Computed values

compound & symmetry & system & theory & remark & result & lab value \\
\hline
HfVSe$_{4}$ & - & 2D form & DFT (PBE) & - & magnetization M 0.0 Bohr magnetons per atom & - \\
D022 vanadium trialuminide & - & - & DFT (PBEsol) & - & a-axis lattice constant 3.740 angstrom; c-axis lattice parameter 8.249 angstrom; volumetric mass density 3.797 g/cm3; average nearest-neighbor distance ⟨d$_{NN}$⟩ 2.644 angstrom & a = 3.78, c = 8.33 Å (D0_22) \\
Nb2CN & Cmmm & Cmmm order & PET-OMAD-S (machine-learned potential) & - & average volume per atom 11 A^3/atom & - \\
hexagonal elemental tin & P6$_{3}$/mmc & - & vdW-DF-C09 & - & average volume per atom 36 A^3/atom & Sn (I41/amd): volume 27.06 Å³/atom (298 K, diffraction) \\
hexagonal WVS2Se2 & P-6m2 & - & optB88-vdW & doubtful: it includes the strain energy of another functional's geometry & ΔE$_{f}$ -0.8 eV/atom & - \\
WPtSe4 & P2/m & - & r2SCAN meta-GGA & doubtful: it includes the strain energy of another functional's geometry & ΔE$_{f}$ -0.3 eV/atom & - \\
trigonal AgCuCl$_{2}$ & P3m1 & +3.6% biaxial strain in the (0001) plane & GFN1-xTB (tight binding) & - & average electron effective mass 0.70 m₀ & - \\
tetragonal lithium indate & - & -3.6% biaxial strain in the (001) plane & PBE+D3(BJ) & - & computed lowest direct band-gap energy E$_{dir}$ 2.693 eV & - \\
trigonal TaGeC$_{2}$ & P3m1 & P3m1 order with 25% unlike pairs & DFT-LDA & - & ΔE$_{f}$ 0.3 eV/atom & - \\
MgS3 & P-421m & - & PET-OMat-S (machine-learned potential) & doubtful: it relaxed to a cell whose proportions differ from the given one's by over 8%; without LO-TO splitting & highest optical phonon frequency at Γ 449 1/cm & - \\
GeTiO4 & P63mc & on the lattice of GeSiO4 & r2SCAN meta-GGA & - & computed lowest direct band-gap energy E$_{dir}$ 5.995 eV & - \\
trigonal HfSn$_{2}$S$_{2}$Se$_{4}$ & P3m1 & - & rev-vdW-DF2 & - & volumetric mass density 5.945 g/cm3; average nearest-neighbor distance ⟨d$_{NN}$⟩ 2.671 angstrom; a-axis lattice constant 3.761 angstrom; c-axis lattice parameter 18.15 angstrom; ⟨d$_{NN}$⟩ (Hf site, 6-fold coordination) 2.680 angstrom & - \\
orthorhombic HfTiSi$_{2}$ & Cmmm & - & PET-MAD-S 1.6 (machine-learned potential) & - & ΔE$_{f}$ -0.5 eV/atom & - \\
trigonal PdAu$_{3}$Cu & P3m1 & - & PET-OMat-S (machine-learned potential) & - & ΔE$_{f}$ 0.1 eV/atom & - \\
monoclinic AuGaCl$_{4}$ & C2/m & - & PBEsol+D3 & - & ΔE$_{f}$ -0.9 eV/atom & - \\
orthorhombic SnGe$_{2}$S$_{3}$ & Immm & - & WC & - & lowest optical phonon frequency at Γ (imaginary shown as negative) -108.4 1/cm & - \\
rhombohedral Ge$_{9}$Si & R3m & +2.4% biaxial strain in the (0001) plane, other dimensions held & DFT-LDA & - & computed band-gap energy 0.0 eV & - \\
orthorhombic Be$_{3}$CaO$_{4}$ & Amm2 & - & PBE0@PBE & - & computed band-gap energy 6.2 eV & - \\
tetragonal CsRbBa$_{2}$Cl$_{6}$ & P4/mmm & - & PW91 & - & computed lowest direct band-gap energy E$_{dir}$ 4.676 eV & - \\
hexagonal copper(II) oxide & P6$_{3}$/mmc & at 1 GPa & PBE+D3(BJ) & - & volume change -2.507 % & - \\
monoclinic NbTiSi$_{4}$ & C2/m & - & r2SCAN meta-GGA & - & min. Si–1NN distance 2.350 angstrom; maximum first-shell Si–neighbour separation r$_{max}$ 2.841 angstrom & - \\
trigonal HgZn$_{3}$S$_{4}$ & P3m1 & -0.75% biaxial strain in the (0001) plane & PET-OMat-S (machine-learned potential) & - & average volume per atom 22 A^3/atom & - \\
orthorhombic PtAl$_{7}$ & Cmmm & on the lattice of NiAl7 & DFT (PBEsol) & doubtful: the k-mesh, or the interpolation on it, may be too coarse & DOS within ~0.2 eV of E$_{F}$ 0.346 states/eV per atom & - \\
Zr3VN4 & Pm-3m & -0.5% biaxial strain in the (001) plane & SevenNet-l3i5 (machine-learned potential) & - & average volume per atom 12 A^3/atom & - \\